DFT results

Formula	Space group	Case	Functional	Remark	Result	observed
Al2PSb	P-4m2, no. 115	-	DFT-LDA	-	calculated largest energy gap near the Fermi level 0.529 eV; calculated E_gap (HOMO-LUMO) 0.529 eV	-
Mg3CdO4	P3m1	-	GGA-PBEsol	-	average electron effective mass 0.31 m0	-
HfZrTi2O8	Cm, no. 8	Al at the Ti position (AlTi) (site 1 of 2), 1 in 6	r²SCAN	-	unit-cell edge length a 10.80 Å; cell length b 3.888 Å; lattice parameter c 7.745 Å; average nearest-neighbor distance at the 6-coordinate dopant site 1.916 Å; volume change per atom -0.897 %	-
NiAgIn4	I422	(100) surface, 13.6 Å film	GGA-PBEsol	doubtful: it includes the strain energy of another functional's geometry	specific surface energy 0.71 J m⁻²	-
Heusler-type Mn3Si	-	neutral Si vacancy (VSi), 32-atom cell, Si-rich	SevenNet-0 (machine-learned potential)	-	E_f 2.79 eV	-
BiSb	-	film, in (11-20) orientation,, about 9 Å thick, with As for the outermost Sb	GGA-PBEsol	-	VBM depth below vacuum 4.41 eV	-
beta-Si3N4	P63/m, no. 176	(0001)-oriented surface, 7.3 Å film	GGA-PBE	-	VBM depth below vacuum 5.77 eV	-
zinc blende CuCl	F-43m, no. 216	(110)-oriented surface, 7.5 Å film	GGA-PBEsol	-	calculated E_gap 1.50 eV	bulk CuCl (F-43m): band gap 3.4 eV (4 K)
In2NAs	Pmn21, no. 31	(100)-oriented surface, 5.8 Å film	GGA-PBEsol	-	VBM depth below vacuum 5.09 eV	-
SnSi5Ge5C	Pm, no. 6	Al at the Si position (AlSi) (site 1 of 5), 1 in 10	GGA-PBE	doubtful: it includes the strain energy of another functional's geometry	energy of substitution -1.08 eV	-
MoAsF	R3m, no. 160	-	PBE+D3(BJ)	doubtful	mean high-frequency relative permittivity 14.78; direction-averaged n(0) 3.844	-
TaNb2V3N6	Amm2, no. 38	-	GGA-PBEsol	-	V/N 9.4 Å^3/atom	-